Calculated properties

| formula | space group | system | method | remark | result | experiment |
|---|---|---|---|---|---|---|
| copper scandium indium sulfide Cu2ScInS4 | P2221 | - | HSE | - | calculated bandgap energy 2.15 eV | - |
| AlGa3P2As2 | Fmm2 | (100) plane strained biaxially by +1.5% | r²SCAN | - | energy relative to the unstrained structure 5.138 meV/atom; avg. in-plane stress (+ = tension) 2.586 GPa | - |
| Sr6AsP2At3 | C2/m | [100] axis strained uniaxially by +2% | HSE | - | calculated lowest direct bandgap 2.187 eV | - |
| cadmium zirconium nitride CdZrN2 | I41/amd | - | PET-OMat-S (machine-learned potential) | - | volume 13.2 Å^3/atom | - |
| uranium copper germanide UCu2Ge2 | P4/nmm | - | GGA-PBEsol | - | electronic density of states near the Fermi level (within about 0.2 eV) 1.589 states/eV per atom; spin polarization near the Fermi level 80.55 %; largest on-site spin moment 2.035 μ_B | UCu2Ge2 (ThCr2Si2 type, I4/mmm): ordered moment = 1.6 μB (for U) |
| ZnAs2Te | R3m | +1% biaxial strain in the (0001) plane, other dimensions held | HSE06+D3 | doubtful | average electron effective mass 0.23 m_0 | - |
| Ru2Pt7 | P-31m | - | rMS-RPBEl | - | E_form 0.00 eV per atom | - |
| C4H8N2O3 | P21 | - | HSE06+D3 | - | average electron effective mass 2.53 m_0 | - |
| ReWSeS3 | - | two-dimensional (2D) nanosheet, uniaxial ε = +2% along the shortest lattice translation | r²SCAN | - | in-plane transverse strain -0.473 % | - |
| SbGa3Se4Te2 | Cm | -0.8% uniaxial strain along [100] | evGW0@r2SCAN | - | calculated lowest direct bandgap 2.052 eV | - |
| magnesium cadmium mercury telluride Mg2Cd2HgTe5 | Cm | - | DFT-LDA | - | hole conductivity effective mass (directional harmonic mean) 0.218 m_0 | - |
| Sr3CaO4 | Pm-3m | - | HSE03 | - | volume 16.5 Å^3/atom | - |
| YSc4Ru5 | P4/mmm | - | MACE-MPA-0 (machine-learned potential) | without LO-TO splitting | top zone-centre optical mode 255 cm^-1 | - |
| zirconium vanadium indium carbide Zr3VIn2C2 | P3m1 | - | SevenNet-l3i5 (machine-learned potential) | - | VRH shear modulus G 46.29 GPa; Young's modulus (Voigt–Reuss–Hill average) 122.1 GPa; elastic constant C11 189.9 GPa; elastic constant C12 87.51 GPa; elastic constant C13 71.56 GPa; elastic constant C33 171.7 GPa | - |
| NbMo2Ni | R-3m | - | HSE | doubtful: it includes the strain energy of another functional's geometry | E_form 0.41 eV per atom | - |
| tin zirconium molybdenum sulfide SnZrMoS6 | P3m1 | - | r2SCAN+rVV10 | - | electronic density of states near the Fermi level (within about 0.2 eV) 0.212 states/eV per atom | - |
| C7H5Br2NO2 | P-1 | [001] axis strained uniaxially by -3% | r2SCAN+D3(BJ) | - | a-axis length 4.406 Å; lattice parameter b 8.686 Å; unit-cell parameter c 11.35 Å; crystallographic density D_x 2.408 g/cm3; average nearest-neighbor distance 1.237 Å; shortest bond length from H to its first coordination sphere 0.978 Å | C7H5Br2NO2 (P-1): a = 4.259, b = 8.674, c = 12.083 Å (single crystal, 293 K, single-crystal X-ray diffraction, on the paper's own axes) |
| zirconium silicide Zr2Si | Pnma | - | PET-MAD-S 1.6 (machine-learned potential) | - | E_form -0.73 eV per atom | Zr2Si (CuAl2 type, I4/mcm): formation enthalpy = -50 kcal/mol (298 K) |
| SnMg2SiN4 | I-42m | under 4.5 GPa pressure | EV93 | - | calculated lowest direct bandgap 2.405 eV | - |
| vanadium indium oxide VIn3O6 | R3 | ferromagnetic (10-11) sheets with alternating magnetization | GGA-PBEsol | - | largest on-site spin moment 1.659 μ_B; energy relative to the ferromagnetically initialized configuration 34.85 meV per V atom | - |
| CsClF | I4/mmm | - | PBEsol+D3 | - | E_form -2.16 eV per atom | - |
| thallium nickel fluoride TlNiF3 | Pm-3m | in the TlPdF3 lattice | r²SCAN | - | calculated bandgap energy 2.30 eV | - |
| Ta-Ag-Al compound TaAg2Al5 | I4/mmm | - | GGA-PBEsol | - | volume 16.1 Å^3/atom | - |
| Li2MgSiS2Se2 | C2 | - | DFT-LDA | - | hole conductivity effective mass (directional harmonic mean) 1.327 m_0 | - |